Simulation summary

At the RPBE level, X2-Sc2SiO5 (space group C2/c) (compare: mixture) shows a RPBE band gap of 4.50 eV.
According to RPBE, intermetallic BaAg2Al3 (space group P6/mmm, hexagonal) (compare: elements) has a RPBE band gap of 0.00 eV.
According to RPBE, Y3InN (space group Pm-3m) (compare: mixture) has a RPBE band gap of 0.00 eV.
Measurements on Cu2MgO3 (Pmmn) find a band gap of 1.0 eV. At the RPBE level, Cu2MgO3 (space group Pmmn) (compare: mixture) shows a RPBE band gap of 0.53 eV.